Lattice constant a: theory against experiment

YMn4Cu3O12 (Im-3)
- calculated, PBE+U: 7.417 Å
- experiment: 7.253 Å (cubic perovskite-like, X-ray powder diffraction)
- experiment: 7.275 Å (diffraction)
- experiment: 7.254 Å (diffraction)
- experiment: 7.252 Å (CaCu3Mn4O12 type)

CeCu2Si2 (I4/mmm)
- calculated, PBE0: 4.101 Å
- calculated, PBEsol: 4.032 Å
- calculated, r2SCAN: 4.066 Å
- calculated, LDA: 4.005 Å
- calculated, PBE: 4.084 Å
- experiment: 4.103 Å (ThCr2Si2 type, polycrystal, cast sample, <200 ppm Fe, X-ray Guinier powder)
- experiment: 4.1 Å (ThCr2Si2 type, powder, 300 K, X-ray diffraction)
- experiment: 4.105 Å (ThCr2Si2 type)

Zr6FeTe2 (P-62m)
- calculated, PBE: 7.834 Å
- calculated, LDA: 7.68 Å
- calculated, r2SCAN: 7.81 Å
- calculated, PBEsol: 7.726 Å
- experiment: 7.752 Å (single crystal, single-crystal diffraction)
- experiment: 7.757 Å (powder XRD)

C1b MnAuSb
- calculated, PBEsol: 6.338 Å
- experiment: 6.373 Å (AgAsMg type, 298 K, stoichiometric, annealed 100 h at 500 C, slow cooled, X-ray diffraction)
- experiment: 6.379 Å
- experiment: 6.377 Å (C1_b half-Heusler, 298 K)

ZrB12 (Fm-3m)
- calculated, optB88-vdW: 7.408 Å
- calculated, PBEsol: 7.365 Å
- calculated, r2SCAN: 7.392 Å
- calculated, PBE0: 7.367 Å
- calculated, PBE: 7.401 Å
- experiment: 7.408 Å
- experiment: 7.402 Å (cubic UB12-type, single crystal, 293 K, single-crystal XRD)

ScN (Fm-3m)
- calculated, LDA: 4.436 Å
- experiment: 4.502 Å (rocksalt)
- experiment: 4.505 Å (NaCl type)

zinc-blende AgI
- calculated, PBE: 6.624 Å
- calculated, r2SCAN: 6.576 Å
- calculated, PBEsol: 6.448 Å
- calculated, LDA: 6.351 Å
- calculated, PBE0: 6.62 Å
- experiment: 6.496 Å (miersite, sphalerite type, 298 K, X-ray diffraction)

BaHg (Pm-3m)
- calculated, PBE: 4.211 Å
- calculated, PBEsol: 4.084 Å
- calculated, r2SCAN: 4.157 Å
- experiment: 4.131 Å (B2)

NpOI (P4/nmm)
- calculated, rev-vdW-DF2: 3.98 Å
- calculated, rVV10: 4.064 Å
- experiment: 4.051 Å (diffraction)

NaBa3NbO6 (R-3c)
- calculated, r2SCAN: 10.3 Å
- experiment: 10.266 Å (Guinier-Simon X-ray powder diffraction)

GdBN2 (R-3c)
- calculated, PBE+U: 11.96 Å
- experiment: 11.932 Å (rhombohedral, X-ray diffraction)

β-Li3N
- calculated, LDA: 3.458 Å
- calculated, HSE06: 3.506 Å
- calculated, PBEsol: 3.524 Å
- calculated, r2SCAN: 3.524 Å
- experiment: 3.552 Å (experimental value quoted from Beister et al. 1988)
- experiment: 3.562 Å (293 K, powder X-ray diffraction)